Simulation summary

| Crystal | Symmetry | System | Functional | Remark | Result | lab value |
|---|---|---|---|---|---|---|
| CsRbLi4F6 | Cmmm | - | DD-RSH-CAM | - | calculated electronic band gap 12.98 eV | - |
| GaAl5SbAs5 | P3m1 | -1.5% biaxial strain in the (0001) plane | TASK | - | calculated lowest direct bandgap 1.211 eV | - |
| Ti3Te | Pm-3n | - | r2SCAN | - | Hill-averaged Poisson ratio 0.421 | - |
| SnHg5Se5Te | P3m1 | - | OFR2 | doubtful: it includes the strain energy of another functional's geometry | ΔH_f -0.18 eV atom⁻¹ | - |
| β-cristobalite SiO2 | I-42d | (110)-plane biaxial strain: +3% | Tersoff (force field) | without LO-TO splitting | maximum zone-center phonon frequency (no LO-TO splitting) 1208 cm^-1 | unstrained SiO2 (P42/mnm): highest zone-centre phonon 966.2 cm⁻¹ (Raman) |
| AuAgSn | F-43m | - | PBEsol | - | ΔH_f -0.08 eV atom⁻¹ | - |
| 2H-WS2 | P6_3/mmc | (0001)-plane biaxial strain: -0.75% | HSE06+D3(BJ) | - | calculated lowest direct bandgap 2.368 eV | unstrained WS2 (P63/mmc): smallest direct gap 2.0 eV (300 K, A exciton transition energy, exciton binding not added) |
| CaScPt2Ga2 | P-3m1 | - | PBEsol | without LO-TO splitting | maximum zone-center phonon frequency (no LO-TO splitting) 237 cm^-1 | - |
| Zr2SnS6 | C2/m | - | r2SCAN+D3(BJ) | - | reciprocal of the direction-averaged inverse hole effective mass 0.900 m_0; highest phonon frequency at q = 0 for the cell used in the calculation 344.4 cm^-1 | - |
| Co2FeAl | Fm-3m | (001)-plane biaxial strain: -1% | HSE06 | without LO-TO splitting | maximum zone-center phonon frequency (no LO-TO splitting) 358 cm^-1 | - |
| HgAl4As4S | R3m | - | r2SCAN | without LO-TO splitting | maximum zone-center phonon frequency (no LO-TO splitting) 464 cm^-1 | - |
| Th2N2Se | P-3m1 | under uniaxial strain of +2% in the [1-100] direction, other dimensions fixed | PBEsol | - | E(ε) − E(0) 5.014 meV atom⁻¹; uniaxial stress σ (positive in tension) 4.095 GPa | - |
| Ag2CdI4 | I-42m | (100)-plane biaxial strain: -2.4% | vdW-DF-cx | - | E(ε) − E(0) 2.412 meV atom⁻¹; average in-plane stress (σ_xx + σ_yy)/2 (tensile > 0) -0.487 GPa | - |
| CrFeCoSi | F-43m | - | PBEsol | without LO-TO splitting | maximum zone-center phonon frequency (no LO-TO splitting) 349 cm^-1 | - |
| PdCdAu2 | F222 | - | r2SCAN | - | volume per atom 17.2 A^3/atom | - |
| AgCuGa2O4 | P-6m2 | at 1.5 gigapascals | RS-DDH | - | calculated lowest direct bandgap 3.309 eV | - |
| La2PtPdP2 | P-6m2 | (0001)-plane biaxial strain: +2% | r2SCAN | - | min. optical phonon freq. at Γ (imag. as negative) 69.49 cm^-1 | - |
| Lu2NSeF | C2/m | - | AM05 | - | volume per atom 17.2 A^3/atom | - |
| ZnPd2Cu | Fm-3m | - | WC | - | density of states N(E) averaged over approximately E_F ± 0.2 eV 0.175 states/eV per atom; mean magnitude of the group velocity on the Fermi surface 9.467 10⁵ m/s | - |
| P4SeS | P-1 | - | r2SCAN+D3(BJ) | - | S–neighbour distance averaged over the 2 closest atoms 2.147 Å | - |
| Ca3Ta2O8 | R-3m | - | PBEsol | - | volume per atom 14.3 A^3/atom | - |
| zinc blende AlAs | - | at 1.5 gigapascals | PBEsol | - | calculated electronic band gap 1.30 eV | AlAs (F-43m) at ambient pressure: band gap 2.17 eV (300 K, indirect) |
| CsNaSe | P4/nmm | - | MACE-MPA-0 (machine-learned potential) | - | ΔH_f -1.12 eV atom⁻¹ | - |
| Mg3Cu2Ag3 | P-62m | at the lattice parameters of Mg3Pd2Ag3 | r2SCAN | - | density of states N(E) averaged over approximately E_F ± 0.2 eV 0.307 states/eV per atom | - |
| Ca3AlO4F | I4/mcm | - | DD-r2SCANH | - | calculated lowest direct bandgap 8.659 eV | - |
| Mg2Ga2S2Se3 | P-3m1 | - | rVV10 | doubtful: the gap is so narrow that the bands may be inverted | electron effective mass m* 0.11 m_0 | - |
| ordered CGe3.5Si1.5 | P3m1 | - | PBEsol | - | min. optical phonon freq. at Γ (imag. as negative) 45.83 cm^-1 | - |
| chalcopyrite AgInSe2 | - | - | SevenNet-0 (machine-learned potential) | - | highest phonon frequency at q = 0 for the cell used in the calculation 185.8 cm^-1 | - |
| B2Al2NAs2P | P1 | - | SCAN | doubtful: it includes the strain energy of another functional's geometry | ΔH_f -0.36 eV atom⁻¹ | - |
| Na2CdSnSeS3 | P1 | - | HSE06 | doubtful: it includes the strain energy of another functional's geometry | enthalpy of mixing ΔH_mix from the I-4 end members Na2CdSnS4 and Na2CdSnSe4 1.450 meV atom⁻¹ | - |
| Ba2FeSbO6 | Fm-3m | - | PBEsol | not the ground state | volume per atom 13.2 A^3/atom | - |
| Na3AsSe4 | I-43m | - | r2SCAN | - | reciprocal of the direction-averaged inverse hole effective mass 0.791 m_0 | - |